First-principles data

According to SevenNet-l3i5 (machine-learned potential), germania in No. 141 has a volume of 11 Å³/atom. When GeO2 (P42/mnm) is measured, the volume is 9.26 Å³/atom (diffraction).
At the PET-MAD-S 1.6 (machine-learned potential) level, La2PbHfO6 in No. 148 ((0001) biaxial strain, ε = +1.5%) shows an energy relative to the unstrained cell of 5.967 meV/atom and a mean in-plane stress, positive in tension of 3.902 GPa.
According to PBE, TaSbO5 in No. 6 has a formation energy of -2.0 eV/atom.
At the PET-OMAD-S (machine-learned potential) level, body-centered cubic molybdenum (+2.4% biaxial strain in (001), no Poisson relaxation) shows an energy relative to the unstrained cell of 31.34 meV/atom and a mean in-plane stress, positive in tension of 12.99 GPa.